Crystal & Space group & System & Theory & Remark & Result & experiment \\
\hline
BiSb3S6 & P21/m & Hg substituting for Sb (site 1 of 3), 1 in 12 & DFT-HSE06 & - & computed maximum bandgap in the neighbourhood of the Fermi energy 1.464 eV; computed HOMO-LUMO gap 0.000 eV & - \\
zinc-blende AlP & F-43m & - & DFT-PBEsol & - & bulk modulus B 87 GPa & bulk modulus 95 GPa \\
Co2NiAl5 & I4mm & (100) surface, 7.9 Å film & DFT-r2SCAN & - & work function Φ 4.59 eV & - \\
CaCu3AuAl8 & C2/m & - & MACE-MPA-0 (machine-learned potential) & - & shear modulus (VRH average) 48.85 GPa; E_VRH 126.2 GPa; largest normal-mode wavenumber at the simulation cell's Brillouin-zone center 351.0 cm^-1; VRH Poisson's ratio 0.292; polycrystalline longitudinal elastic wave velocity v_l 5.708 km/s; transverse sound velocity v_t of the polycrystalline aggregate 3.093 km/s & - \\
body-centered cubic Na & - & substitutional Bi atom (Bi_Na), 1-in-32 replacement & DFT-r2SCAN & - & ΔE_sub -1.34 eV & - \\
La6Ag6BiSb5 & P-62m & close pair & DFT-PBEsol & - & pairwise interaction energy ΔE_int (positive = repulsive) -0.019 eV & - \\
Pt2Co3NiCu2Ru8 & I4mm & - & DFT-PBEsol & - & DOS within ~0.4 eV of E_F 1.276 states/eV per atom; spin polarization near the Fermi level -5.02 %; largest atomic spin magnetic moment 1.021 Bohr magnetons; energy relative to the composition-weighted average of PtNi₂CuRu₄ and PtCo₂CuRu₄ in their P4mm forms 3.044 meV per atom & - \\
Au1 Pd1 Ti6 & #200 & substitutional In on the Pd site (In_Pd), 1-in-4 replacement & r²SCAN+SOC & - & ΔE_sub 0.41 eV & - \\
In1 Mg1 Pt2 & #139 & - & OFR2 & - & DOS within ~0.2 eV of E_F 0.267 states/eV per atom; Fermi-surface average of v_F 9.412 10⁵ m/s & - \\
P1 Sr2 & #166 & (112̄0) slab, 6.7-Å-thick slab & DFT-PBEsol & - & specific surface energy 0.63 J/m2 & - \\
C2 Hf3 N3 Zr2 & #8 & neutral vacancy on the Zr sublattice (V_Zr) (next to 3 C and 3 N), supercell of 30 atoms & DFT-r2SCAN & - & average outward relaxation of the first-neighbor shell around the defect 0.107 angstrom; maximum atomic displacement in the host lattice 0.129 angstrom & - \\
Sb2 Ta1 Ti5 & #115 & neutral Ta-on-Sb antisite (Ta_Sb), vs. pure elements, 32 atoms/cell & mBEEF & doubtful: it includes the strain energy of another functional's geometry & defect formation energy 1.21 eV & - \\
Al1 Cl6 I1 & #4 & substitutional Br on the Cl site (Br_Cl) (site 6 of 6), 1-in-24 replacement & DFT (LDA) & - & computed maximum bandgap in the neighbourhood of the Fermi energy 2.035 eV; computed HOMO-LUMO gap 2.035 eV & - \\
N2 Te1 U2 & #139 & - & DFT-PBEsol & - & DOS within ~0.2 eV of E_F 1.451 states/eV per atom; spin polarization near the Fermi level 97.97 %; largest atomic spin magnetic moment 1.462 Bohr magnetons & - \\
CrRh2 & Cmcm & - & r²SCAN+rVV10 & doubtful: it includes the strain energy of another functional's geometry & formation energy per atom 0.01 eV atom⁻¹ & - \\
Au1 Cu1 Rh1 Zn1 & #216 & (110) slab, 8.5-Å-thick slab & DFT-HSE06 & doubtful: it includes the strain energy of another functional's geometry & specific surface energy 1.42 J/m2 & - \\
Ge3 O2 Sc4 Y2 & #139 & - & DFT-r2SCAN & - & DOS within ~0.4 eV of E_F 0.491 states/eV per atom & - \\
BaCoTe2O8 & C2/m & (100) surface, 12.7 Å film & HISS & - & largest atomic spin magnetic moment 2.671 Bohr magnetons & - \\
Cu2CdGeTe4 & I-42m & Sc substituting for Cd, 1 in 4 & PET-OMat-S (machine-learned potential) & - & ΔE_sub -1.02 eV & - \\
La2PtAl3 & R-3m & Sn substituting for Al, 1 in 12 & r²SCAN+SOC & - & ΔE_sub -0.01 eV & - \\
Al2 In3 P5 & #8 & neutral Al-on-In antisite (Al_In) (site 2 of 3), supercell of 30 atoms & GW (G₀W₀@HSE06) & - & computed maximum bandgap in the neighbourhood of the Fermi energy 2.377 eV; computed HOMO-LUMO gap 2.377 eV & Al2 In3 P5 (alloy, P63mc): band gap 2.23 eV (nanostructure, 300 K, photoluminescence) \\
O3 Pb1 Zr1 & #74 & neutral O self-interstitial (Oᵢ), vs. pure elements, 30 atoms/cell & SOGGA & doubtful: it includes the strain energy of another functional's geometry & defect formation energy 2.63 eV & - \\
Hf1 Si6 Ti1 V8 & #5 & neutral vacancy on the Si sublattice (v_Si) (10-fold site), supercell of 32 atoms & DFT-PBEsol & - & DOS within ~0.4 eV of E_F 0.860 states/eV per atom & - \\
Al1 Au3 Pd4 & #139 & (100) slab, 8.2-Å-thick slab & WC & doubtful & DOS within ~0.2 eV of E_F 0.267 states/eV per atom & - \\
LaYSbO2 & I4mm & C substituting for O, 1 in 10 & DFT-HSE06 & - & DOS within ~0.4 eV of E_F 0.235 states/eV per atom & - \\
dittmarite-type KH₂NiPO₅ & - & - & SevenNet-l3i5 (machine-learned potential) & without LO-TO splitting & highest-frequency Γ mode without LO–TO splitting 3399 cm^-1 & - \\
SrYCuSeTe2 & Cmcm & - & DFT-HSE06 & - & computed maximum bandgap in the neighbourhood of the Fermi energy 1.351 eV; computed HOMO-LUMO gap 1.351 eV & - \\
Y5NiPb3 & P63/mcm & neutral Pb vacancy, 36-atom cell & DFT-r2SCAN & - & average outward relaxation of the first-neighbor shell around the defect -0.036 angstrom; maximum atomic displacement in the host lattice 0.271 angstrom & - \\
In3 Se1 & #166 & (101̄0) slab, 5.7-Å-thick slab & DFT-r2SCAN & - & specific surface energy 0.41 J/m2 & - \\
Mg2SeTe & I-42d & - & DFT-PBEsol & - & bulk modulus B 42 GPa & - \\
Pd2 Sc3 & #123 & (110) slab, 9.2-Å-thick slab & DFT-PBEsol & - & specific surface energy 1.24 J/m2 & - \\
cubic Laves phase CaRh₂ & - & substitutional Ta on the Ca site (Ta_Ca), 1-in-8 replacement & DFT-r2SCAN & - & DOS within ~0.4 eV of E_F 0.783 states/eV per atom & - \\